Computed values

r²SCAN+SOC gives Y<sub>2</sub>InPb<sub>5</sub> [I4/mmm, tetragonal] a V/N of 28 Å³/atom. DFT (PBEsol) predicts that La<sub>2</sub>Pd<sub>2</sub>ZnSn [Pc, monoclinic] has a V/N of 23 Å³/atom. DFT (PBEsol) predicts that Ti<sub>3</sub>VSi<sub>3</sub>Ge [Pm, monoclinic] (biaxial ε<sub>∥</sub> = -1%, (010) plane) has a V/N of 14 Å³/atom. DFT (PBE) predicts that L12 Fe<sub>3</sub>Pt (biaxial ε<sub>∥</sub> = -1%, (001) plane) has a V/N of 13 Å³/atom. Measurements on unstrained Fe3Pt (Pm-3m) find a volume of 12.97 Å³/atom (diffraction).